[EAM (force field)] μ-Fe₇Ta₆: volume = 13.9 Å³/atom
[GGA-PBEsol] Bi₂AgNi in #164: volume = 21.9 Å³/atom
[r2SCAN+D4] Ca₂BN₂F in #62: volume = 13.7 Å³/atom; vs measured: volume 13.91 Å³/atom (diffraction)
[PET-MAD-S 1.6 (machine-learned potential)] SnLi₂O₃ in #36: volume = 11.9 Å³/atom